Calculated properties

Within GAM, Pb4HgSe5 (lead mercury selenide) (space group I4/mmm, No. 139) is found to have a volume of 31.8 Å³ per atom.
Within r2SCAN meta-GGA, Sc2PdSb3 (scandium palladium antimonide) (space group P-4m2, No. 115) (+1.5% (001) biaxial strain) is found to have a volume of 23.1 Å³ per atom.
InGeTe2 (space group Fd-3m, No. 227) was studied in r2SCAN meta-GGA, where its volume equals 28.4 Å³ per atom.
PbH4 (space group C2/c) (at 1 GPa) was studied in rev-vdW-DF2, where its volume equals 13.7 Å³ per atom.
YOs2GeP (space group I4mm, No. 107) was studied in HSE06 hybrid DFT, where its volume equals 16.6 Å³ per atom.
Within DFT (PBEsol), TaCu6Al5 (space group Cmmm) (+0.8% biaxial strain in the (001) plane) is found to have a volume of 13.4 Å³ per atom.
Cd2Hg3Se2TeS2 (space group Pm, No. 6) was studied in SOGGA, where its volume equals 28.0 Å³ per atom.
Within DFT (PBEsol), Sr2CoPd3Ge4 (strontium cobalt palladium germanide) (space group P-4m2, No. 115) is found to have a volume of 18.7 Å³ per atom.
Pd2GeSi (space group P21) was studied in DFT (PBEsol) (remark: doubtful: it relaxed to a cell whose proportions differ from the given one's by over 8%), where its volume equals 14.9 Å³ per atom.
Within DFT (PBEsol), Sr2TiNbO6 (space group Fm-3m) is found to have a volume of 12.4 Å³ per atom.
cubic tungstic oxide (at 20 GPa) was studied in r2SCAN meta-GGA, where its volume equals 12.9 Å³ per atom. Experiment gives WO3 (P21/c) at ambient pressure a volume of 13.22 Å³/atom (diffraction).
Within SevenNet-l3i5 (machine-learned potential), Rb2KHoF6 (rubidium potassium holmium fluoride) (space group I4/m, No. 87) is found to have a volume of 20.6 Å³ per atom.
Within MACE-MPA-0 (machine-learned potential), Co2CuPtTi2Si6 (space group Pm, No. 6) (remark: doubtful: the cell's symmetry or starting geometry may have kept it from a lower structure) is found to have a volume of 15.1 Å³ per atom.
Within r²SCAN+D3(BJ), ordered GaSe0.75S0.25 (space group P6_3mc, No. 186) (at 6 GPa) is found to have a volume of 21.0 Å³ per atom.
the W-Au compound WAu5 (space group P-62m, No. 189) was studied in r2SCAN meta-GGA, where its volume equals 17.1 Å³ per atom.
Within r2SCAN meta-GGA, Co5CuAl4 (space group P4/mmm) (at 10 GPa) is found to have a volume of 10.7 Å³ per atom.
the Sr-La-Ga compound SrLaGa8 (space group C2/m, No. 12) was studied in DFT (PBEsol), where its volume equals 20.5 Å³ per atom.
Within r2SCAN meta-GGA, SrMg4Ge3 (strontium magnesium germanide) (space group P4/mmm, No. 123) is found to have a volume of 22.5 Å³ per atom.
Within PET-OMat-S (machine-learned potential), Ti2Rh2CoCuAl2 (space group P-4m2, No. 115) is found to have a volume of 13.8 Å³ per atom.
W3CrB4 (tungsten chromium boride) (space group Imm2, No. 44) was studied in MACE-MPA-0 (machine-learned potential), where its volume equals 10.0 Å³ per atom.
Within r2SCAN meta-GGA, K3SbO4 (space group P-43n, No. 218) (-1.5% (001) biaxial strain) is found to have a volume of 20.1 Å³ per atom.
lead titanium oxide (PbTiO3) (space group R3c, No. 161) was studied in WC, where its volume equals 12.3 Å³ per atom. As measured, PbTiO3 (P4mm) has a volume of 12.68 Å³/atom (298 K, diffraction).
Within DFT (PBE), LuFe10P2 (lutetium iron phosphide) (space group P4/nmm, No. 129) is found to have a volume of 12.1 Å³ per atom.
RbAgSiF6 (space group P312, No. 149) was studied in DFT-LDA, where its volume equals 15.5 Å³ per atom.